Simulation summary

| formula | symmetry | system | method | result | observed |
|---|---|---|---|---|---|
| La2TiO5 | Pnma | +1% biaxial strain in the (010) plane | r2SCAN0 | calculated band gap 6.20 eV | - |
| MgO | P63mc | cell parameters taken from ZnO | PBE | bulk modulus 112 GPa | unstrained MgO (periclase, Fm-3m): bulk modulus 163 GPa (adiabatic) |
| HgPbSTe | P3m1 | - | LDA | formation energy -0.25 eV/atom | - |
| ZrTiNbN3 | P3m1 | - | PET-OMat-S (machine-learned potential) | elastic constant C44 170.0 GPa | - |
| Ru2PtNi | P2/m | cell parameters taken from Fe2PtNi | PBE | magnetic moment 0.00 μB/atom | - |
| SnSiO4 | P2 | - | PBEsol | lattice constant a 5.734 Å; lattice constant b 5.275 Å; lattice constant c 8.392 Å; density 4.178 g/cm³; mean distance to the nearest neighbour 1.726 Å; β of the conventional cell 98.13 ° | - |
| scheelite-type PbWO4 | I41/a | at 6 GPa | PET-MAD-S 1.6 (machine-learned potential) | volume 14.0 Å³/atom | PbWO4 (I41/a) at ambient pressure: volume 14.91 Å³/atom (1 K, diffraction) |
| HfTiS2Se2 | - | ultrathin sheet, isotropic in-plane strain of +1.6% | PET-OMat-S (machine-learned potential) | energy relative to the unstrained cell 4.946 meV/atom; mean in-plane stress, positive in tension 1.275 N/m | - |